Calculated properties

[DFT (LDA)] Bi2FeAlO6 [R3], +2.25% uniaxial strain along [0001] (remark: not the ground state): maximum spin magnetic moment on a single atom = 4.086 μ_B
[DFT-PBE] Si5C4Ge [I-4], -1% biaxial strain in the (001) plane: volume = 12.1 A^3/atom
[DFT-PBE] bismuth arsenate (BiAsO4) [Cmmm] (remark: doubtful): mean nearest-neighbor separation = 1.953 angstrom
[DFT-PBE] copper indium sulfide (CuInS2) [P3m1] (remark: doubtful: it includes the strain energy of another functional's geometry): ΔHf = -0.41 eV atom⁻¹; vs experimental value: CuInS2 (I-42d): formation enthalpy -221.7 kJ/mol
[PET-OMat-S (machine-learned potential)] Ag2In [P63/mmc]: volume = 19.8 A^3/atom
[DFT-PBEsol] Ba2ScNbSe6 [Fm-3m]: calculated band gap Eg = 0.00 eV
[DFT (LDA)] FeCoB [Ima2], +1.5% biaxial strain in the (001) plane, other dimensions held: mean nearest-neighbor separation = 2.103 angstrom, shortest Co nearest-neighbour distance = 2.102 angstrom, longest center-to-vertex distance in the Co coordination polyhedron = 2.656 angstrom
[DFT-PBE] Ge5SiN8 [Pm], -2% uniaxial strain along [001]: strain energy = 3.357 meV atom⁻¹, axial stress under uniaxial loading (tensile positive) = -4.207 GPa